Calculated properties

DFT-PBE gives Sn₄Ge₃ (C2/m) an atomic volume of 25.6 Å^3/atom.
PET-OMat-S (machine-learned potential) predicts that Au3Pd3Sn2 (Pm) has an atomic volume of 18.0 Å^3/atom.
DFT-PBE predicts that Li₂VNbO₆ (Amm2) has an atomic volume of 13.4 Å^3/atom.
DFT-PBE gives CsFeS₂ (Immm) (+3% isotropic strain within the (001) plane) an atomic volume of 31.1 Å^3/atom. Measurements on unstrained CsFeS2 (Immm) find a volume of 28.79 Å³/atom (diffraction).